First-principles data

GGA-PBEsol gives K2Ca2IBr5 (P1) a formation energy per atom of -2.01 eV per atom. r²SCAN gives Ca₂AsF (Pmmn) a formation energy per atom of -2.43 eV per atom. GGA-PBEsol predicts that TaRh (P4/mmm) has a formation energy per atom of -0.48 eV per atom. r2SCAN+D3(BJ)-ATM predicts that MgY₂HfO₆ (R3̄) has a formation energy per atom of -3.63 eV per atom. SG4 gives In2GaSb3 (P3m1) a formation energy per atom of -0.01 eV per atom. RPA@r2SCAN predicts that hexagonal C40 TiSi₂ has a formation energy per atom of -0.45 eV per atom. Experiment gives TiSi2 (Fddd) a formation enthalpy of -171 kJ/mol, or -0.591 eV/atom (solute-solvent drop calorimetry). RPA@r2SCAN predicts that Ta3AgAu2 (C2/m) (remark: doubtful: it includes the strain energy of another functional's geometry) has a formation energy per atom of 0.11 eV per atom. PET-OMAD-S (machine-learned potential) gives TiNb₂Ru₃ (P4/mmm) a formation energy per atom of -0.37 eV per atom. HSE gives V₂IrC (R3m) a formation energy per atom of -0.68 eV per atom. DFT-LDA gives CoAl₄ (I4/mmm) a formation energy per atom of -0.26 eV per atom. In experiments on CoAl4 (γ), the formation enthalpy is -161 kJ/mol. PBEsol+D3(BJ) gives ordered InP₀.₄Sb₀.₆ (Imm2) (remark: doubtful: it includes the strain energy of another functional's geometry) a formation energy per atom of -0.01 eV per atom. optPBE-vdW predicts that HfNbN₂ (P6₃/mmc) has a formation energy per atom of -1.48 eV per atom. vdW-DF-cx predicts that Sc₂Te₂S (R3̄m) (remark: doubtful: it includes the strain energy of another functional's geometry) has a formation energy per atom of -1.49 eV per atom. AM05 gives alpha-Cr₂Zr a formation energy per atom of -0.03 eV per atom. GGA-PBEsol gives TlSb2O4Br (P4/mmm) a formation energy per atom of -1.14 eV per atom. DFT-LDA predicts that Ga₃AlSbAs₃ (Pm) (remark: doubtful: it includes the strain energy of another functional's geometry) has a formation energy per atom of -0.27 eV per atom. PET-OMat-S (machine-learned potential) predicts that Sr₂Au₃Ge (R3̄m) has a formation energy per atom of -0.58 eV per atom. HSE gives K₂TeBr₃Cl₃ (Cm) a formation energy per atom of -1.21 eV per atom. GGA-PBEsol predicts that Sc2Te (P4/nmm) has a formation energy per atom of -0.74 eV per atom. SCAN gives Ga₂Al₂P₃As (R3m) (remark: doubtful: it includes the strain energy of another functional's geometry) a formation energy per atom of -0.56 eV per atom. r²SCAN predicts that Au2Sn (Cmc21) has a formation energy per atom of -0.03 eV per atom. r²SCAN gives Zr₄InSiC₂ (P6̄m2) a formation energy per atom of -0.86 eV per atom. MACE-MPA-0 (machine-learned potential) predicts that NbSn₃S₈ (P3̄m1) (remark: doubtful: it includes the strain energy of another functional's geometry) has a formation energy per atom of -0.50 eV per atom. PET-OMat-S (machine-learned potential) gives Co₃NiGeSi₃ (R3) a formation energy per atom of -0.46 eV per atom. r²SCAN predicts that In₂AlAsSb₂ (I4̄m2) has a formation energy per atom of -0.28 eV per atom. PET-OMat-S (machine-learned potential) gives Ga3BNAs3 (Pmm2) a formation energy per atom of -0.06 eV per atom. GGA-PBEsol gives AlPSe₄ (I4̄) a formation energy per atom of -0.35 eV per atom. AM05 gives TiTa₂Ru (Immm) a formation energy per atom of -0.31 eV per atom. GGA-PBEsol gives PbGeSi₈ (R3m) a formation energy per atom of 0.15 eV per atom. DFT-LDA predicts that Mn5Fe (P-62m) (remark: doubtful: it includes the strain energy of another functional's geometry) has a formation energy per atom of -0.07 eV per atom. GGA-PBEsol predicts that Pt₃Cu (I4/mmm) has a formation energy per atom of -0.07 eV per atom. SG4 predicts that Ag₂HgPbTe₄ (I4̄2m) has a formation energy per atom of -0.01 eV per atom.